Simulation summary

indium(I) bromide (Cmcm, #63)
functional: B3LYP
remark: it relaxed far from the starting structure
theoretical least direct gap: 3.73 eV
experimental value: smallest direct gap 2.33 eV (2 K, polarised reflection)

diindium tritelluride (Imm2, #44)
functional: r²SCAN
volume: 37.4 Å³ per atom
experimental value: In2Te3 (F-43m): volume 35.18 Å³/atom (diffraction)

honeycomb lithium iridate
functional: r²SCAN
lattice constant b: 8.867 Å
lattice constant c: 5.096 Å
cell angle β: 109.01 degrees
experimental value: a = 5.175, b = 8.936, c = 5.119 Å (single crystal, 295 K, single-crystal X-ray diffraction, on the paper's own axes)

tetragonal thallium monosulfide (I4/mcm, #140)
functional: r2SCAN-L
lattice constant a: 7.882 Å
lattice constant c: 6.945 Å
experimental value: a = 7.79, c = 6.79 Å (powder X-ray diffraction at room temperature)